Simulation summary

PET-MAD-S 1.6 (machine-learned potential) predicts that Fr2RbH3 [I4/mmm] (-3% biaxial strain in the (100) plane) has a volume per atom of 30.6 Å3/atom.

r2SCAN gives Mg2SiTeSe3 [Cm, #8] a volume per atom of 28.9 Å3/atom.

LDA gives Ca2Mg2PAsI2 [P2/m, #10] a volume per atom of 26.1 Å3/atom.

Measurements on unstrained KAsF6 (R-3) find a volume of 14.17 Å³/atom (291 K, diffraction). PET-OMat-S (machine-learned potential) gives potassium hexafluoroarsenate [R-3, #148] (-3% uniaxial deformation along [0001]) a volume per atom of 15.1 Å3/atom.

OFR2 predicts that IrNiSn4 [P4/mmm, #123] has a volume per atom of 20.5 Å3/atom.

r2SCAN+rVV10 predicts that NiCuAg3 [Cm, #8] has a volume per atom of 14.5 Å3/atom.

Experiment gives unstrained Si (Ia-3) a volume of 18.26 Å³/atom (diffraction). PET-MAD-S 1.6 (machine-learned potential) predicts that BC8 silicon (biaxially strained by -1.6% in the (001) plane) has a volume per atom of 17.9 Å3/atom.

r2SCAN+rVV10 gives ordered Hf0.5Zr1.5Pt [P4mm, #99] a volume per atom of 19.6 Å3/atom.

r2SCAN predicts that BeCd4S5 [I-4, #82] (at a pressure of 0.5 GPa) has a volume per atom of 22.5 Å3/atom.

PBEsol gives WInO4 [Cmmm, #65] (biaxially strained by +3% in the (001) plane) a volume per atom of 12.5 Å3/atom.

AM05 predicts that D022 vanadium trialuminide (biaxially strained by +0.5% in the (110) plane) has a volume per atom of 14.5 Å3/atom.

LDA predicts that IrPtSi [F-43m, #216] has a volume per atom of 14.5 Å3/atom.

MS-PBEl gives Cu3Ir4Pb2 [P-3m1] a volume per atom of 15.3 Å3/atom.

In the lab, InTe (Fm-3m) shows a volume of 29.22 Å³/atom (diffraction). r2SCAN gives tetragonal indium monotelluride a volume per atom of 33.3 Å3/atom.

Experiment gives Na2O (Fm-3m) a volume of 14.25 Å³/atom (diffraction). PBEsol gives antifluorite sodium oxide a volume per atom of 14.2 Å3/atom.

LDA predicts that ordered Al0.5Ga0.5Sb [R3m, #160] (superlattice, 1/1 stacking) has a volume per atom of 28.1 Å3/atom.